First-principles data

At the DFT-PBE level, AlO$_{6}$ScY$_{2}$ (P4/mmm) shows a volume of 11.6 A^3/atom. At the DFT-PBE level, ordered PbHf$_{0.5}$Ti$_{0.5}$O$_{3}$ (Pmm2) shows a formation enthalpy of -2.43 eV/atom. At the WC level, Hf3WO8 (Pmmm) (+2% biaxial strain in the (001) plane) shows a calculated band-gap energy of 0.00 eV. According to EAM (force field), Fe$_{5}$Ni$_{2}$Pt$_{3}$ (P4/mmm) has a volume of 12.1 A^3/atom. According to DFT-PBE, PbSrZr2O6 (P4/mmm) (remark: doubtful) has an electron band mass of 0.84 mₑ. At the DFT-PBEsol level, O$_{3}$PbZr (Amm2) (biaxial ε$_{∥}$ = +3%, (100) plane) shows a unit-cell parameter a of 4.027 Å, a cell parameter along the b axis of 6.037 Å, a c lattice constant of 6.177 Å, a crystal density of 7.661 g/cm^3, an average nearest-neighbour interatomic distance of 2.087 Å and a d$_{min}$(Pb–first shell) of 2.323 Å. Experimentally, O3PbZr (Amm2) has a = 4.134, b = 5.89, c = 5.897 Å (diffraction, on the paper's own axes). Experimentally, unstrained O3PbZr (Pbam) has a density of 8.3 g/cm³. At the DFT-PBE level, S$_{3}$W (P4/nmm) shows a volume of 33.0 A^3/atom. At the PET-MAD-S 1.6 (machine-learned potential) level, SrPbTi2O6 (P4/mmm) (+1.5% biaxial strain in the (001) plane) shows a ΔE vs. the undeformed cell of 5.636 meV per atom and an average in-plane stress (tensile positive) of 4.871 GPa. At the PET-OMat-S (machine-learned potential) level, Ni5Zn2Al3 (P4/mmm) shows a formation enthalpy of -0.49 eV/atom. At the rev-vdW-DF2 level, Sn (Fmmm) shows a near-Fermi-level density of states (DOS, window half-width ≈ 0.4 eV) of 0.548 states/eV per atom. At the DFT-PBEsol level, willemite-II Si3N4 (I-43d) (+2% biaxial strain in the (001) plane, other dimensions held) shows a static dielectric constant ε$_{0}$ of 9.6. Experiment gives unstrained Si3N4 (phase not stated) a static permittivity of 7 (298 K). At the DFT-PBE level, O$_{8}$PbSi$_{2}$Zr (Pmmm) (at 7.5 GPa) shows a unit-cell parameter a of 3.002 Å, a cell parameter along the b axis of 6.489 Å, a c lattice constant of 6.610 Å, a crystal density of 6.223 g/cm^3 and an average nearest-neighbour interatomic distance of 1.894 Å. At the AM05 level, ordered Mg$_{0.5}$Cd$_{0.5}$Ga$_{2}$O$_{4}$ (F$\bar{4}$3m) shows an electron band mass of 0.24 mₑ. According to PET-OMAD-S (machine-learned potential), NbRu$_{4}$Ta$_{2}$Ti (Cmmm) has a bulk modulus B of 241 GPa. At the DFT-PBE level, AlGa$_{2}$N$_{3}$ (P3m1) (shear strain of +2.25% between the [1$\bar{1}$00] and [0001] directions) shows an average nearest-neighbour interatomic distance of 1.929 Å, a d$_{min}$(Ga–first shell) of 1.951 Å and a first-shell Ga bond distance (max.) of 1.983 Å. According to GFN1-xTB (tight binding), ordered Si$_{0.5}$Sn$_{0.5}$ (P3m1) has a volume of 27.5 A^3/atom.